| crystal | symmetry | system | theory | remark | result | experiment |
|---|---|---|---|---|---|---|
| Ba3O2Te | P-3m1, trigonal | - | GGA-PBEsol | - | bulk modulus 55 GPa | - |
| FrPtF6 | R-3m, rhombohedral | +2% biaxial strain in the (0001) plane, other dimensions held | HSE06 hybrid DFT | - | lowest optical phonon at the zone centre (negative if imaginary) 33.09 cm⁻¹ | - |
| ordered Hg0.5Zn0.5S0.5Se0.5 | R3m, rhombohedral | - | GGA-PBEsol | - | shear modulus (Hill average) 21.24 GPa; Young's modulus (Hill average) 57.22 GPa; elastic constant C11 94.11 GPa; elastic constant C12 46.70 GPa; elastic constant C13 43.12 GPa | - |
| BaSrBiTaO6 | R3 | - | optB88-vdW | - | formation energy -2.92 eV/atom | - |
| Cu2HfAs2 | P-3m1, trigonal | - | MACE-MPA-0 (machine-learned potential) | - | volume 17.2 Å³/atom | - |
| Cr2InGaO6 | Pm | - | BEEF-vdW | doubtful: the cells may differ in a second way, such as a distortion that only some of them made, so their differences needn't come from the stated change | volume 11.4 Å³/atom | - |
| ordered Cd0.5Zn0.5O | Pmc2_1, orthorhombic | - | PET-OMat-S (machine-learned potential) | - | volume 14.6 Å³/atom | - |
| rhombohedral moly disulfide | - | +1% uniaxial strain along [0001] | GFN1-xTB (tight binding) | doubtful: it relaxed to a cell whose proportions differ from the given one's by over 8% | calculated smallest direct gap 1.388 eV | - |
| ordered ZnS0.2Te0.8 | R3m, rhombohedral | - | HSE06 hybrid DFT | without LO-TO splitting | highest zone-center phonon 305 cm-1 | - |
| NaScBi2O6 | R3, rhombohedral | - | r2SCAN meta-GGA | - | hole mass (harmonic mean over directions) 1.679 m_e | - |
| Pb2In2O5 | P4/mmm | on the lattice of Ba2In2O5 | DD-PBE0+SOC | - | calculated band gap 1.65 eV | - |
| BaMg2As2O8 | R-3, rhombohedral | at 1.5 GPa | HSE06 hybrid DFT | - | calculated band gap 5.74 eV | - |
| Sm2Rh6BC | Fm-3m, cubic | - | PBEsol+DMFT | - | largest lasting moment of a d shell in the paramagnet 0.087 μB; largest instantaneous moment of a d shell 1.233 μB; mass enhancement of the quasiparticles 1.167 | - |
| niobium(III) nitride | Pm-3m, cubic | on the lattice of NbO | rMS-RPBEl | - | density of states within about 0.2 eV of the Fermi level 0.801 states/eV per atom | - |
| MgZn2S2Se | I-4m2, tetragonal | - | DFT-LDA | - | lowest optical phonon at the zone centre (negative if imaginary) 64.16 cm⁻¹ | - |
| VW3 | Immm, orthorhombic | - | r2SCAN+D3(BJ) | - | volume 15.0 Å³/atom | - |
| K2Li2ThO4 | C2/m, monoclinic | -0.75% biaxial strain in the (001) plane | GGA-PBEsol | - | energy relative to the unstrained cell 0.604 meV/atom; mean in-plane stress, positive in tension -0.801 GPa | - |
| spinel magnesium orthogermanate | - | +1.5% uniaxial strain along [001] | GGA-PBEsol | - | calculated band gap 3.18 eV | Mg2GeO4 (spinel, Fd-3m): optical gap 5.1 eV (film, spectroscopic ellipsometry) |
| TiCu2Al | Fm-3m | +1.6% biaxial strain in the (001) plane | HSE06 hybrid DFT | without LO-TO splitting | highest zone-center phonon 304 cm-1 | - |
| TaMnCoAl | F-43m | at 3 GPa | r2SCAN0 | - | calculated smallest direct gap 2.560 eV | - |
| In2Al2N3As | Cm, monoclinic | - | PET-OMat-S (machine-learned potential) | - | formation energy -0.37 eV/atom | - |
| NaLaZrO4 | P4/nmm | - | r2SCAN meta-GGA | - | density 4.997 g/cm³; mean distance to the nearest neighbour 2.112 Å; lattice constant a 3.920 Å; mean distance from the Zr site to its 5 nearest neighbours 2.026 Å | - |
| CdHg4SSe4 | I-4m2 | - | HISS | - | calculated smallest direct gap 0.584 eV | - |
| LiCuInAlS4 | I-4, tetragonal | - | revPBE0 | - | volume 20.9 Å³/atom | - |
| Ag2HgGaF6 | C2/m, monoclinic | - | GGA-PBEsol | - | density of states within about 0.2 eV of the Fermi level 0.233 states/eV per atom | - |
| ordered W1.5Mo3.5Ta | Immm, orthorhombic | - | PET-OMAD-S (machine-learned potential) | - | shear modulus (Hill average) 96.84 GPa; Young's modulus (Hill average) 258.2 GPa; highest zone-centre vibration of the computed cell 253.3 cm⁻¹; energy of mixing from WMo3 and WTa3 in the Fm-3m structure -78.22 meV/atom; Poisson's ratio (Hill average) 0.333; longitudinal speed of sound in a polycrystal 5.266 km/s | - |
| B2 NiAl | Pm-3m | +1% uniaxial strain along [110] | GGA-PBEsol | - | volume 11.8 Å³/atom | unstrained NiAl (Pm-3m): volume 11.96 Å³/atom (diffraction) |
| 1T-niobium(IV) telluride | P-3m1, trigonal | - | r2SCAN+D3(BJ) | - | volume 26.9 Å³/atom | NbTe2 (C2/m): volume 26.20 Å³/atom (diffraction) |
| Ru5Al | P-6m2, hexagonal | - | r2SCAN meta-GGA | - | resistivity from phonons at 300 K (in the basal plane) 9.948 μΩ cm; resistivity from phonons at 300 K (along c) 38.70 μΩ cm; electron-phonon coupling constant λ 0.384; electrons' mean free path at 300 K 6.635 nm | - |
| SrIrZnGa | R3m | - | GGA-PBEsol | - | elastic constant C13 29.83 GPa; elastic constant C33 95.36 GPa; elastic constant C44 14.68 GPa; Drude plasma energy (mean over directions) 4.308 eV; Drude plasma energy (in the basal plane) 5.086 eV; resistivity times mean free path, ρλ (mean over directions) 15.67 10⁻¹⁶ Ω m² | - |
| Ca2PdPtH8 | C2/m | - | r2SCAN meta-GGA | doubtful | electron effective mass 0.30 m_e | - |
| V4GaGe | P4/mmm | +2% biaxial strain in the (001) plane | AM05 | - | volume 13.7 Å³/atom | - |